First-principles data

Si5C3Ge2 (space group R3m) was studied in DFT-PBEsol, where its unit-cell edge length a equals 3.245 Å, its c-axis lattice parameter equals 44.48 Å, its density ρ equals 3.950 g cm⁻³, its average nearest-neighbour interatomic distance equals 1.991 Å, its distance from germanium to the closest atom in its first coordination shell equals 2.302 Å and its distance from germanium to the furthest atom in its first coordination sphere equals 2.402 Å.
Within DFT-PBE, CoNiSi2 (space group Pmn21) (-1% biaxial strain in the (100) plane) is found to have a unit-cell edge length a of 3.216 Å, a unit cell dimension b of 5.169 Å, a c-axis lattice parameter of 5.742 Å, a density ρ of 6.047 g cm⁻³, an average nearest-neighbour interatomic distance of 2.274 Å and a distance from cobalt to the closest atom in its first coordination shell of 2.289 Å.
Ir2PtNiSi4 (iridium platinum nickel silicide) (space group Pm) was studied in DFT-PBEsol, where its unit-cell edge length a equals 5.314 Å, its unit cell dimension b equals 3.498 Å, its c-axis lattice parameter equals 5.982 Å, its density ρ equals 11.21 g cm⁻³, its average nearest-neighbour interatomic distance equals 2.379 Å and its lattice angle β of the conventional cell equals 90.39 °.
Experimentally, unstrained BaNiS2 (P4/nmm) has a = 4.43, c = 8.893 Å (diffraction). Experimentally, unstrained BaNiS2 (tetragonal, P4/nmm) has a density of 4.94 g/cm³ (single crystal, directly measured density). BaNiS2 (space group P4/nmm) (+1% uniaxial strain along [110]) was studied in DFT-PBEsol, where its unit-cell edge length a equals 4.356 Å, its c-axis lattice parameter equals 8.746 Å, its density ρ equals 5.205 g cm⁻³, its average nearest-neighbour interatomic distance equals 2.477 Å, its distance from barium to the closest atom in its first coordination shell equals 3.086 Å and its distance from barium to the furthest atom in its first coordination sphere equals 3.618 Å.
intermetallic CuIn4 (space group I4/mmm) (+1% strain applied along the [001] axis) was studied in DFT-PBE, where its unit-cell edge length a equals 3.292 Å, its c-axis lattice parameter equals 21.84 Å, its density ρ equals 7.335 g cm⁻³, its average nearest-neighbour interatomic distance equals 3.042 Å, its distance from indium to the closest atom in its first coordination shell equals 2.874 Å and its distance from indium to the furthest atom in its first coordination sphere equals 3.445 Å.
Experiment gives unstrained PbTiO3 (P4mm) a density of 7.94 g/cm³. Experiment gives unstrained PbTiO3 (tetragonal perovskite, P4mm) a = 3.903, c = 4.152 Å. Within DFT-PBE, tetragonal PbTiO3 ((001) biaxial strain, ε = -1%) is found to have a unit-cell edge length a of 3.803 Å, a c-axis lattice parameter of 4.855 Å, a density ρ of 7.166 g cm⁻³, an average nearest-neighbour interatomic distance of 1.989 Å, a distance from lead to the closest atom in its first coordination shell of 2.484 Å and a distance from lead to the furthest atom in its first coordination sphere of 2.484 Å.
Within rev-vdW-DF2, Ge3Ga2Te6 (space group R3m) is found to have a unit-cell edge length a of 4.112 Å, a c-axis lattice parameter of 61.41 Å, a density ρ of 6.220 g cm⁻³ and an average nearest-neighbour interatomic distance of 2.819 Å.
In the lab, BaB2S4 (Cc) shows a = 6.646, b = 15.7, c = 6.031 Å (diffraction structure determination, on the paper's own axes). BaB2S4 (space group Cc) was studied in DFT-PBEsol, where its unit-cell edge length a equals 6.631 Å, its unit cell dimension b equals 15.60 Å, its c-axis lattice parameter equals 6.001 Å, its density ρ equals 3.288 g cm⁻³, its average nearest-neighbour interatomic distance equals 2.028 Å and its lattice angle β of the conventional cell equals 110.8 °.
Within DFT-PBE, Ta3Ru5B2 (tantalum ruthenium boride) (space group P4/mbm) (-2.4% strain applied along the [110] axis) is found to have a unit-cell edge length a of 9.372 Å.
Within DFT-PBE, Ti2NbVO8 (space group Pmmm) (-1% biaxial strain in the (001) plane) is found to have a unit-cell edge length a of 2.947 Å, a unit cell dimension b of 6.540 Å, a c-axis lattice parameter of 6.675 Å, a density ρ of 4.743 g cm⁻³, an average nearest-neighbour interatomic distance of 1.968 Å and a distance from niobium to the closest atom in its first coordination shell of 1.992 Å.
MnCoP (manganese cobalt phosphide) (space group P-62m) ((0001) biaxial strain, ε = -1.2%) was studied in DFT-PBE, where its unit-cell edge length a equals 5.775 Å, its c-axis lattice parameter equals 3.477 Å, its density ρ equals 7.186 g cm⁻³, its average nearest-neighbour interatomic distance equals 2.254 Å, its distance from manganese to the closest atom in its first coordination shell equals 2.358 Å and its distance from manganese to the furthest atom in its first coordination sphere equals 2.698 Å.
As measured, unstrained Li2CdSiS4 (orthorhombic, Pmn21) has a density of 2.88 g/cm³ (X-ray density). Within DFT-PBE, Li2CdSiS4 (space group I-4) (-2% strain applied along the [001] axis) is found to have a unit-cell edge length a of 5.698 Å, a c-axis lattice parameter of 10.44 Å, a density ρ of 2.769 g cm⁻³, an average nearest-neighbour interatomic distance of 2.279 Å, a distance from sulfur to the closest atom in its first coordination shell of 2.148 Å and a distance from sulfur to the furthest atom in its first coordination sphere of 2.547 Å.
Within DFT-PBEsol, NiZnSb (space group F-43m) (+0.5% uniaxial strain along [111]) is found to have a unit-cell edge length a of 5.851 Å, a density ρ of 8.152 g cm⁻³, an average nearest-neighbour interatomic distance of 2.532 Å, a distance from nickel to the closest atom in its first coordination shell of 2.532 Å, a distance from nickel to the furthest atom in its first coordination sphere of 2.539 Å and an average Poisson strain of -0.168 %.
Within DFT-r2SCAN, Hf4ZrN5 (space group I4/mmm) (-1% biaxial strain in the (001) plane) is found to have a unit-cell edge length a of 3.166 Å, a c-axis lattice parameter of 22.79 Å, a density ρ of 12.73 g cm⁻³, an average nearest-neighbour interatomic distance of 2.239 Å, a distance from hafnium to the closest atom in its first coordination shell of 2.239 Å and a distance from hafnium to the furthest atom in its first coordination sphere of 2.284 Å.
ordered Hf0.5Ti0.5Ge (space group Cmmm) was studied in DFT-PBE, where its unit-cell edge length a equals 3.841 Å, its unit cell dimension b equals 4.862 Å, its c-axis lattice parameter equals 7.567 Å, its density ρ equals 8.734 g cm⁻³, its average nearest-neighbour interatomic distance equals 2.665 Å and its distance from hafnium to the closest atom in its first coordination shell equals 2.760 Å.
Within DFT-PBEsol, TaNbAsP (space group Imm2) is found to have a unit-cell edge length a of 3.344 Å, a unit cell dimension b of 3.405 Å, a c-axis lattice parameter of 11.44 Å, a density ρ of 9.680 g cm⁻³, an average nearest-neighbour interatomic distance of 2.538 Å and a distance from niobium to the closest atom in its first coordination shell of 2.510 Å.